First-principles data

Measurements on YbRbS2 (R-3m) find a volume of 26.11 Å³/atom (293 K, diffraction). MS2 predicts that hexagonal YbRbS2 (space group P63/mmc) has a cell volume per atom of 26.0 A^3/atom.

PBEsol gives orthorhombic NbHf3CN2 (space group Imm2) a density of states within about 0.2 eV of the Fermi energy of 0.436 states/eV per atom.

EAM (force field) predicts that TaMo3 (space group Fm-3m) has a cell volume per atom of 16.1 A^3/atom.

PET-OMat-S+D3(BJ) (machine-learned potential) predicts that rhombohedral In3Al4AsBi6 (space group R3m) (uniaxial [0001] strain of -0.8%) has a cell volume per atom of 33.3 A^3/atom.

GFN1-xTB (tight binding) predicts that trigonal W2Mo2S7Te (space group P3m1) (remark: doubtful: it relaxed to a cell whose proportions differ from the given one's by over 8%) has a cell volume per atom of 17.4 A^3/atom.

PBEsol gives TiPt2Al (space group P4/mmm) (-1% biaxial strain in the (001) plane) a theoretical VBM–CBM gap of 0.00 eV.

PBEsol gives monoclinic In2AuAg7Sb (space group Cm) a cell volume per atom of 18.3 A^3/atom.

MACE-MPA-0 (machine-learned potential) gives CeRuAsO (space group P4/nmm) a Hill shear modulus of 69.29 GPa, a Young's modulus (Voigt–Reuss–Hill average) of 176.9 GPa, an elastic modulus C11 of 238.8 GPa, an elastic modulus C12 of 103.5 GPa, an elastic modulus C13 of 88.27 GPa and an elastic modulus C33 of 171.3 GPa.

r2SCAN predicts that orthorhombic SnCdAg2S4 (space group Ama2) (same cell size and shape as Ag2ZnSnS4) has a theoretical VBM–CBM gap of 0.50 eV.

r2SCAN predicts that Ag2InF5 (space group Cmcm) (-1% biaxial strain in the (010) plane) has a maximum first-shell F–neighbour separation r_max of 2.404 angstrom.

PBEsol predicts that tetragonal GaBiO2S (space group P4mm) has a bulk modulus B of 106 GPa.

SevenNet-0 (machine-learned potential) predicts that Ti3Pd3GeSi2 (space group Imm2) has a minimum optical phonon frequency ω_min at the Γ point (imaginary modes negative) of 49.53 cm-1.

vdW-DF-C09 predicts that tetragonal Cu7W (space group I4/mmm) has a density of states within about 0.2 eV of the Fermi energy of 0.380 states/eV per atom.

rVV10 gives triclinic C46H26Br6N8O12 (space group P-1) (pressurized to 1 GPa) a theoretical minimum direct energy gap of 1.276 eV.

HSE06 gives monoclinic AlPd2Ge (space group P21/c) a formation energy of -0.76 eV/atom.

r2SCAN gives orthorhombic Cu2BaO3 (space group Cmmm) an a-axis length of 3.981 angstrom, a lattice parameter b of 11.59 angstrom, a unit-cell edge length c of 3.888 angstrom, a density ρ of 5.786 g cm⁻³, a mean nearest-neighbour distance of 2.032 angstrom and a shortest center-to-vertex distance in the Ba coordination polyhedron of 2.782 angstrom.

PET-MAD-S 1.6+D3(BJ) (machine-learned potential) predicts that orthorhombic ZrLi3NaSe2S2 (space group Cmm2) has a bulk modulus B of 23 GPa.

HSE06 predicts that monoclinic ScYLa2O6 (space group P21/c) (+1.6% biaxial (001) strain at constant perpendicular cell length) has a mean nearest-neighbour distance of 2.208 angstrom, a shortest center-to-vertex distance in the Y coordination polyhedron of 2.259 angstrom and a maximum first-shell Y–neighbour separation r_max of 2.277 angstrom.

PBEsol predicts that orthorhombic Mg6S5Se (space group C222) has a formation energy of -1.38 eV/atom.

r2SCAN predicts that trigonal magnesium orthosilicate (space group P-3m1) (uniaxial ε_[1-100] = -2.25%, ε⊥ = 0) has a mean nearest-neighbour distance of 1.757 angstrom, a shortest center-to-vertex distance in the O coordination polyhedron of 1.613 angstrom and a maximum first-shell O–neighbour separation r_max of 1.653 angstrom.

LDA gives tetragonal NiCo5Ru2 (space group I4/mmm) a density of states within about 0.2 eV of the Fermi energy of 1.492 states/eV per atom, a spin polarization around the Fermi energy of 4.27 %, a maximum site-projected spin moment of 0.793 μB, a magnetocrystalline anisotropy energy (MAE, easy axis positive) of 0.009 meV/atom, a magnetocrystalline anisotropy energy per unit volume (positive values favor an easy axis) of 0.131 MJ/m³ and a mL (most magnetic element) of 0.032 μB.

r2SCANh predicts that trigonal RhLiSe2 (space group P-3m1) (pressurized to 4 GPa) has a cell volume per atom of 16.9 A^3/atom.

r2SCAN predicts that rhombohedral Al5In2P5Sb2 (space group R3m) (uniaxial [11-20] strain of -1.5%) has a cell volume per atom of 24.2 A^3/atom.

r2SCAN+D3(BJ) gives monoclinic C5H12N2S (space group P21/c) (pressurized to 1 GPa) a minimum optical phonon frequency ω_min at the Γ point (imaginary modes negative) of 43.48 cm-1.